strontium zirconate [Imma] by rigid-ion Morse (force field) => structural energy difference relative to the Pnma form 3.94 meV atom⁻¹
B2NP [Pmm2] by DFT (LDA) => average electron effective mass 0.57 m_0
intermetallic CoPtPdNi [Cmmm], under uniaxial strain of +1% in the [001] direction by WC => electronic density of states near the Fermi level (within about 0.2 eV) 1.241 states/eV per atom, spin polarization near the Fermi level -63.41 %, maximum local spin moment 1.928 μB
intermetallic TiW [Pm-3m], under uniaxial strain of -2.4% in the [111] direction by DFT (r2SCAN) => average volume per atom 15.8 Å^3/atom
intermetallic Ti2Ag [P63/mmc] by MACE-MPA-0 (machine-learned potential) => average volume per atom 17.7 Å^3/atom
HgO [P3221], +1.5% uniaxial strain along [1-100], other dimensions held by r2SCAN+D3(BJ)-ATM (remark: without LO-TO splitting) => highest phonon wavenumber at q = 0 (without LO–TO splitting) 596 cm⁻¹
niobium molybdenum carbide Nb3Mo3C4 [P4mm], under an applied pressure of 7.5 GPa by DFT (r2SCAN) => ΔV/V_0 -2.578 %
fcc nickel by DFT-PBEsol => compression modulus 229 GPa; vs experiment: bulk modulus = 190 GPa (polycrystal, 300 K)
spinel In2CdSe4, using the Lu2CdSe4 cell parameters by DFT-PBEsol => average nearest-neighbor distance ⟨d_NN⟩ 2.692 Å, average of the 6 shortest interatomic distances from the In site 2.759 Å
lithium zirconium nitride [P-3m1] by DFT-PBE => unit-cell parameter a 3.287 Å, unit cell dimension c 5.468 Å, crystallographic density D_x 4.321 g cm⁻³, average nearest-neighbor distance ⟨d_NN⟩ 2.122 Å; vs experiment: a = 3.285, c = 5.461 Å (powder diffraction)
Nb [Fm-3m] by DFT-PBEsol => electronic density of states near the Fermi level (within about 0.2 eV) 1.470 states/eV per atom, mean carrier speed at the Fermi energy 5.226 10⁵ m/s
In4AlP4As [Imm2] by DFT-PBEsol => E_f -0.25 eV atom⁻¹
YScSi2O7 [C2/m], C2 order with 67% unlike pairs by DFT-PBEsol => average electron effective mass 1.94 m_0
LiAg2 [P6/mmm] by DFT (r2SCAN) (remark: without LO-TO splitting) => highest phonon wavenumber at q = 0 (without LO–TO splitting) 226 cm⁻¹
MgHfB4 [Pmmm] by DFT-PBEsol => electronic density of states near the Fermi level (within about 0.2 eV) 0.228 states/eV per atom
hafnium zirconium vanadium nitride HfZr4VN6 [Pm] by DFT (r2SCAN) => calculated band gap 0.00 eV
ordered Mg0.4Zn0.6O [Imm2] by DFT (r2SCAN) => average electron effective mass 0.28 m_0
HgZn4S4Se [R3m] by MACE-MPA-0 (machine-learned potential) => c44 22.80 GPa
LaNiSi [I41md], -3% biaxial strain in the (001) plane by DFT (LDA) => (001) out-of-plane strain 3.282 %
Sb3InSe2Te4, 2D slab, uniaxial ΔL/L_0 = -0.75% along the in-plane direction orthogonal to a shortest lattice vector by HSE06@PBE => calculated direct band gap 1.325 eV
ordered Sn0.5Ge0.5O2 [I41md], +3% (001) biaxial strain by DFT-PBEsol => direction-averaged hole mass m_h (harmonic mean) 1.449 m_0, strain-induced change in total energy 15.92 meV atom⁻¹, average in-plane stress (σ_xx + σ_yy)/2 (tensile > 0) 7.704 GPa
lead mercury chloride Pb2HgCl6 [I4/mmm] by DFT-PBEsol => calculated direct band gap 1.825 eV
HfSnSSe3 [P3m1] by MACE-MPA-0+D3(BJ) (machine-learned potential) => average volume per atom 24.6 Å^3/atom
β-tin telluride, -3% (001) biaxial strain by DFT (r2SCAN) => average volume per atom 30.4 Å^3/atom; vs experiment: unstrained SnTe (Fm-3m): volume = 31.11 Å³/atom (diffraction)
yttrium scandium tantalum oxide YScTa2O8 [P2], -0.75% (010) biaxial strain by DFT (r2SCAN) => strain-induced change in total energy 1.594 meV atom⁻¹, average in-plane stress (σ_xx + σ_yy)/2 (tensile > 0) -2.552 GPa
BaMn2O3 [Cmmm] by DFT-PBEsol => magnetic moment per atom 1.25 μ_B/atom
Ag3Au3Sn2 [R-3m] by DFT (r2SCAN) => crystallographic density D_x 12.46 g cm⁻³, average nearest-neighbor distance ⟨d_NN⟩ 2.862 Å, unit-cell parameter a 4.752 Å, unit cell dimension c 23.55 Å, avg. 1NN shell distance (Ag site) 2.977 Å
HfNb3N4 [P-6m2], -1.5% biaxial strain in the (10-10) plane by PET-OMAD-S (machine-learned potential) => average volume per atom 10.5 Å^3/atom
intermetallic TiTaAl6 [Cmmm], +3% (010) biaxial strain by DFT-PBEsol => average volume per atom 16.3 Å^3/atom
Au8O3S [P-42m] by DFT-PBE => direction-averaged hole mass m_h (harmonic mean) 0.243 m_0
yttrium scandium indium nitride Y2Sc2InN5 [R3m], +1.5% (0001) biaxial strain by DFT-PBEsol => unit-cell parameter a 3.364 Å, unit cell dimension c 39.70 Å, crystallographic density D_x 5.794 g cm⁻³, average nearest-neighbor distance ⟨d_NN⟩ 2.330 Å, shortest N–X distance (X in the first shell) 2.269 Å, longest center-to-vertex distance in the N coordination polyhedron 2.418 Å
intermetallic Ni4AgCuBi2 [Pm] by DFT-PBEsol => average volume per atom 15.6 Å^3/atom